Crystal	Space group	System	Method	Volume [Å3/atom]	measured
Nb$_{5}$Mo	Cmmm, No. 65	uniaxially strained by -3.6% along [010]	LDA	16.7	-
LiTiRhPb	F-43m	at 2.5 GPa	HSE06	15.5	-
Ba$_{6}$SiGeO$_{2}$	Imm2, No. 44	at 2 GPa	PBEsol	28.4	-
AuZn$_{5}$	P$\bar{6}$2m, No. 189	at 2.5 GPa	HSE06	14.7	-
ordered PbSe$_{0.25}$Te$_{0.75}$	R$\bar{3}$m, No. 166	-	MACE-MPA-0 (machine-learned potential)	34.1	-
SrZnC$_{2}$O$_{6}$	R$\bar{3}$, No. 148	-	BEEF-vdW	12.2	-
CaZn$_{2}$GaSi	I$\bar{4}$m2, No. 119	-	GAM	18.3	-
YScInN3	I4mm	-	PBEsol	12.7	-
CoNiF2Br2	Pm	-	r2SCAN+rVV10	18.3	-
ordered In$_{0.75}$Al$_{0.25}$As	Pm, No. 6	-	PBEsol	26.7	-
TiMoSi$_{2}$C$_{4}$	P3m1, No. 156	at 16 GPa	vdW-DF2	11.4	-
vacancy-ordered double perovskite Rb$_{2}$WCl$_{6}$	Fm$\bar{3}$m, No. 225	-	PBEsol	26.5	volume 27.42 Å³/atom (293 K, diffraction)
In$_{2}$Ga$_{2}$BNP$_{4}$	Cm, No. 8	-	r2SCAN	18.3	-
ordered ScAl$_{0.5}$Ga$_{0.5}$	P4/mmm, No. 123	-	PET-OMAD-S (machine-learned potential)	18.4	-
L12 Fe$_{3}$Ge	-	+1.6% equibiaxial strain in (001)	PBEsol	11.6	unstrained Fe3Ge (P63/mmc): volume 12.21 Å³/atom (diffraction)
NiAl	Pmmn	-	LDA	11.7	NiAl (Pm-3m): volume 11.96 Å³/atom (diffraction)